DFT results

Experiment gives unstrained FK (Fm-3m) a volume of 19.11 Å³/atom (diffraction). According to SCAN, FK (space group Fm-3m) ((111)-plane biaxial strain: -0.8%) has a volume of 18.4 Å³ per atom.
At the GGA-PBEsol level, Ni<sub>2</sub>Si<sub>2</sub>Sr (space group I4/mmm) ((001) plane strained biaxially by -3.6%, remaining dimensions unchanged) shows a density of states within about 0.2 eV of the Fermi level of 0.616 states/eV per atom, an energy relative to the unstrained cell of 35.22 meV/atom and a mean in-plane stress, positive in tension of -10.35 GPa.
According to HSE, HgTa<sub>3</sub> (space group Pm-3n) (remark: without LO-TO splitting) has a highest zone-center phonon of 220 cm⁻¹.
According to HSE03, GeSi<sub>2</sub>Ta<sub>2</sub>V (space group Cmmm) has a density of states within about 0.2 eV of the Fermi level of 0.425 states/eV per atom.
At the HSE level, AuLiPtTi (space group I-4m2) (using the TiPtAuCu cell parameters) shows a calculated band gap of 0.00 eV.
According to DD-RSH-CAM, Ag<sub>6</sub>AsPS<sub>8</sub> (space group Pm) has a calculated band gap of 2.24 eV.
According to r²SCAN, HfMoNb<sub>4</sub> (space group Amm2) has a mean distance from Nb to its 12 nearest neighbours of 3.001 Å.
At the PET-OMAD-S (machine-learned potential) level, C<sub>2</sub>MoNZr<sub>2</sub> (space group P-3m1) shows a bulk modulus of 257 GPa.
At the vdW-DF-cx level, SnPb5SiC (space group I-4) shows a density of states within about 0.4 eV of the Fermi level of 0.290 states/eV per atom.
At the r²SCAN level, Nb6Ga2C (space group P4/mmm) shows a formation energy of -0.31 eV per atom.
According to r2SCAN+D3(BJ), Al<sub>2</sub>S<sub>3</sub> (space group C2/m) ((001)-plane biaxial strain: -3%) has a volume of 21.3 Å³ per atom.
According to GGA-PBEsol, AgAl<sub>5</sub> (space group C2/m) has a density of states within about 0.4 eV of the Fermi level of 0.383 states/eV per atom.
According to rigid-ion Morse (force field), two-layer pseudowollastonite (CaSiO3) (space group C2/c) (+1% biaxial strain in the (001) plane) has an energy relative to the unstrained cell of 0.640 meV/atom and a mean in-plane stress, positive in tension of 0.714 GPa.
At the HSE level, cubic perovskite Cl<sub>3</sub>MgRb ((110)-plane biaxial strain: +1%) shows a calculated smallest direct gap of 5.914 eV, an energy relative to the unstrained cell of 1.046 meV/atom and a mean in-plane stress, positive in tension of 0.650 GPa.
According to HSE06+D3(BJ), ZrW2S6 (space group C2/m) has a density of states within about 0.2 eV of the Fermi level of 0.212 states/eV per atom.
According to HISS, NaSSeY (space group R3m) has a bulk modulus of 46 GPa.